## Hg2SSe (P63mc)
Stillinger-Weber (force field) results
elastic constant C44: 19.19 GPa
Poisson's ratio from the Hill-averaged bulk and shear moduli: 0.340
polycrystalline longitudinal sound velocity: 3.314 km/s
S-wave velocity of the polycrystalline material: 1.631 km/s
Debye temperature from elastic constants: 182.8 K

## MoSi2-type CuHf2, (110) surface, 6.6 Å thick film
r2SCAN+rVV10 results
N(E) within ~0.2 eV of EF: 1.166 states/eV per atom

## NaLiCl2 (P4/mmm)
PET-OMat-S (machine-learned potential) results
modulus of rigidity (Hill average): 16.76 GPa
VRH-averaged elastic modulus E: 41.76 GPa
mixing enthalpy with respect to Fm-3m LiCl and Fm-3m NaCl: 37.56 meV per atom
Poisson's ratio from the Hill-averaged bulk and shear moduli: 0.245
polycrystalline longitudinal sound velocity: 4.921 km/s
S-wave velocity of the polycrystalline material: 2.858 km/s

## SiVZr (P4/nmm), (100) surface, 5.5 Å thick film
PBE results
specific surface energy: 2.5 J m-2

## GeHf4O16SiTi2 (Pmmm)
AM05 results
calculated band-gap energy: 1.5 eV

## B4ThW (Cmmm), (010) surface, 14.4 Å thick film
PBEsol results
WF: 3.1 eV

## Mo2NbW2 (Fmm2), (010) surface, 4.5 Å thick film
PBEsol results
N(E) within ~0.2 eV of EF: 0.949 states/eV per atom

## palladium diselenide (Pbca), neutral selenium-on-palladium antisite defect, 24-atom supercell
rVV10 results
N(E) within ~0.4 eV of EF: 0.567 states/eV per atom

## PbSe2Ta (P-6m2)
PBE results
V/N: 25 Å3/atom
lab value: volume = 23.96 Å³/atom (diffraction)

## MoNbSe8W2 (Pmm2), neutral missing selenium atom (next to 2 Nb and 1 W), vs. pure elements, 24 atoms/cell
PBE+D3(BJ) results
formation energy: 2.7 eV

## CoNiPd (P3m1), (11-20) surface, 3.9 Å thick film
RPBE results
N(E) within ~0.2 eV of EF: 1.359 states/eV per atom
near-EF spin polarization: -74.79 %
largest atomic spin magnetic moment: 2.095 μB

## AgPd2Sn2 (P3m1)
PET-OMat-S (machine-learned potential) results
elastic constant C44: 22.88 GPa
Poisson's ratio from the Hill-averaged bulk and shear moduli: 0.376
polycrystalline longitudinal sound velocity: 3.772 km/s
S-wave velocity of the polycrystalline material: 1.679 km/s
Debye temperature from elastic constants: 207.3 K

## CHf2N (P-3m1)
LDA results
N(E) within ~0.4 eV of EF: 0.293 states/eV per atom

## CdHgTe3Zn (Imm2), (010) surface, 9.0 Å thick film
r²SCAN results
mean distance to the closest neighbouring atom: 2.706 Å
distance between the top and bottom atomic planes of the slab: 7.341 Å
minimum atomic pair distance r_min: 2.598 Å

## SnF2 (P41212), (001) surface, 10.6 Å film
SCAN results
E_vac − E_CBM: 2.4 eV

## CoGeNiSi (Pmn21), (010) surface, 10.5 Å thick film
PBEsol results
mean distance to the closest neighbouring atom: 2.290 Å
distance between the top and bottom atomic planes of the slab: 9.807 Å
minimum atomic pair distance r_min: 2.232 Å

## D03 trimanganese silicide, (110) surface, 8.0 Å thick film
r²SCAN results
total magnetic moment per atom: 1.9 Bohr magnetons per atom

## S8SnTiZr2 (C2/m), neutral tin-on-sulfur antisite defect (next to 1 Sn and 2 Zr), 24-atom supercell
r2SCAN0 results
remark: doubtful
total spin magnetic moment of the cell: 0.500 μB
largest atomic spin magnetic moment: 0.806 μB

## ordered Ga0.5Al1.5O3 (R3), substitutional silicon impurity at the aluminum site (site 3 of 3), 16.7% Si doping
vdW-DF results
calculated largest spacing between adjacent energy levels near the Fermi level: 3.913 eV
calculated HOMO-LUMO energy gap ΔEHL: 0.000 eV
lab value: Ga0.5Al1.5O3 (alloy, R-3c): band gap = 7.88 eV (film, XPS energy-loss onset)

## GeHfO8TiZr (P2)
r²SCAN results
calculated band-gap energy: 3.5 eV

## BiNbO6Sn2 (R3), isolated sheet, 2-layer slab
LDA results
remark: doubtful
ionization potential: 5.1 eV

## Mo2W (Fmmm), (010) surface, 8.9 Å thick film
MACE-MPA-0 (machine-learned potential) results
specific surface energy: 2.9 J m-2

## CdCl2 (R-3m), sheet, 1 layer
revPBE+D3(BJ) results
E_vac − E_CBM: 3.8 eV

## rock-salt HfN (Fm-3m), neutral N vacancy, 32-atom cell
LDA results
mean radial displacement of the defect's first coordination shell (positive outward): 0.012 Å
maximum host-atom displacement: 0.018 Å